Calculated properties

compound & symmetry & case & functional & remark & result & experimental value \\
\hline
Cu1 Sc3(210) & Pnma & - & r2SCAN meta-GGA & - & work function 3.28 eV & - \\
W2AlB2 & Cmmm & (130) surface & r2SCAN meta-GGA & - & surface energy per unit area 2.40 J m⁻² & - \\
Au3 Bi4 La3(211) & I$\bar{4}$3d & - & r2SCAN meta-GGA & may be polar & surface energy per unit area 0.85 J m⁻² & - \\
Al2 Ge2 O7 & C2/c & - & r2SCAN, averaged at 300 K, over all directions & - & average effective mass of holes 5.38 m_e & - \\
O3 Sc1 Sr2 & Immm & - & r2SCAN meta-GGA & - & enthalpy of formation -2.91 eV atom⁻¹ & - \\
K2PbO3 & Cmc21 & - & r2SCAN meta-GGA & - & calculated energy band gap 1.83 eV & - \\
Al4 La1 Pt1 & Pmma & - & r2SCAN meta-GGA & - & mass density 6.30 g/cm^3; decomposition energy ΔE$_d$ (compound minus competing phases) 128 meV per atom; cohesive energy (E$_{coh}$) 4.69 eV atom⁻¹; DOS(E$_F$) 0.43 per eV per atom & - \\
As1 K1 Zn1 & P6$_3$/mmc & - & r2SCAN+rVV10 & - & V/N 25.6 A^3/atom & volume = 26.43 Å³/atom (diffraction) \\
kotulskite (PdTe) & P63/mmc & (20-21) surface & r2SCAN meta-GGA & - & work function 4.90 eV & - \\
LN-type ZnSnO$_3$ & - & temperature: 300, mass of: Zn, mass: 24.3 & Boltzmann equation in r2SCAN, with Zn's mass set to 24.3 & - & share of κ$_{lat}$ due to interband phonon tunnelling at room temperature (r2SCAN, Boltzmann equation, mass substitution on one element) 4.00 %; four-phonon contribution to the total scattering rate of heat-carrying phonons at room temperature with one element's mass modified (BTE, r2SCAN) 10.0 %; mean free path above which phonons carry half of the heat at room temperature (Boltzmann transport equation, r²SCAN, altered mass for one element) 56.8 nm; κ$_L$ along a at room temperature (BTE, r2SCAN, one element's mass modified) 9.30 W/mK; b-direction κ$_{ph}$ at room temperature from the Peierls–Boltzmann equation at the r²SCAN level, with one element assigned a different atomic mass 9.30 W/mK; c-axis lattice thermal conductivity at room temperature from the Boltzmann transport equation in r2SCAN with the atomic mass of one element altered 10.44 W/mK & - \\
Ir1 Sb2 & P2$_1$/c & temperature: 300, mass of: Ir, mass: 95.8 & Boltzmann equation in r2SCAN, with Ir's mass set to 95.8 & - & orientation-averaged phonon thermal conductivity at room temperature from the Boltzmann transport equation using r²SCAN and a modified mass for one element 21.04 W/mK; phonon thermal conductivity κ$_{ph}$ in the highest-κ direction at room temperature, from the Boltzmann equation with r2SCAN and a modified mass for one element 23.35 W/mK; r2SCAN BTE phonon thermal conductivity κ$_{ph}$ in the direction of poorest heat conduction at room temperature, with one element assigned a different mass 16.98 W/mK; r2SCAN-BTE phonon thermal conductivity anisotropy factor (highest/lowest direction) at room temperature after changing the atomic mass of one element 1.38; isotopically pure average lattice thermal conductivity at room temperature (r2SCAN, BTE, one element's mass changed) 21.40 W/mK; mean relative phonon linewidth at room temperature (BTE, r2SCAN, one element's mass changed) 0.25 % & - \\
GaAlN2 & P3m1 & - & r2SCAN meta-GGA & - & mean sound velocity (Debye average) 5.63 km/s; maximum sound velocity over all directions 9.22 km/s; minimum sound velocity over all directions 4.73 km/s; acoustic impedance Z (polycrystal) 41.8 MRayl; minimum lattice thermal conductivity at room temperature (Cahill model) 1.52 W/mK & - \\
I2 In1 & Pnna & - & HSE06+D3 & - & net spin moment 0.00 μB/atom & - \\
As6 O24 Sr1 Zr4 & R$\bar{3}$ & - & Slack's formula on r2SCAN's elastic constants & - & κ$_L$ (Slack, 300 K) 3.6 W/mK & - \\
CrB-type NbB & Cmcm & - & G₀W₀@r2SCAN & - & G0W0 electron lifetime at 2 eV 13.4 fs; electron IMFP at 2 eV (G0W0) 8.9 nm; electron IMFP at 5 eV (G0W0) 1.5 nm; inelastic lifetime τ of 2 eV holes in the G0W0 approximation 15.2 fs; hot-hole inelastic mean free path λ$_h$ at 2 eV from one-shot GW 5.4 nm & - \\
In1 Li1 Se2 & Pna2$_1$ & - & an optimally tuned hybrid (PBE-based, with a spin-orbit correction) & - & calculated E$_g$^dir − E$_g$ (optimally tuned hybrid) 0.00 eV & - \\